DFT results

CHGNet 0.3.0 (machine-learned potential) gives GaSnN2 (space group R-3m) (at a pressure of 7.5 GPa) (remark: doubtful: it relaxed to a cell whose proportions differ from the given one's by over 8%) a volume of 11.6 Å³/atom.

Experiment gives unstrained SnO2 (P42/mnm) a volume of 11.92 Å³/atom (diffraction). PBEsol gives α-PbO2-type SnO2 (space group Pbcn) (+1% biaxial strain in the (010) plane) a volume of 12.1 Å³/atom.

PBE gives Ge3Si7 (space group Cm) ((100)-plane biaxial strain: +1%) a volume of 21.8 Å³/atom.

When CdCl2 (R-3m) is measured, the volume is 24.94 Å³/atom (diffraction). PBE+D3(BJ) gives CdCl2 (space group P-4m2) a volume of 28.6 Å³/atom.

MACE-MPA-0 (machine-learned potential) gives Ti2WPdSi4 (space group Pm) (remark: doubtful: it relaxed to a cell whose proportions differ from the given one's by over 8%) a volume of 14.5 Å³/atom.

PBEsol predicts that HfZrS4 (space group P-4m2) has a volume of 19.9 Å³/atom.

SevenNet-0 (machine-learned potential) predicts that NbMoCo6 (space group P-6m2) has a volume of 11.9 Å³/atom.

PBEsol predicts that TiSiC2 (space group P3m1) ((0001)-plane biaxial strain: +0.8%) has a volume of 11.7 Å³/atom.

PBE+U predicts that Eu2Pd2Al (space group Fdd2) has a volume of 24.2 Å³/atom.

Experiment gives unstrained CsAgF3 (I4/mcm) a volume of 17.94 Å³/atom (diffraction). PBE gives CsAgF3 (space group I4/mcm) ((100)-plane biaxial strain: -3.6%) a volume of 18.3 Å³/atom.

PBE predicts that RuNi7Si4 (space group P-3m1) has a volume of 11.3 Å³/atom.

PBE gives C14 HfFe2 (space group P63/mmc) (at 10 GPa) a volume of 13.3 Å³/atom.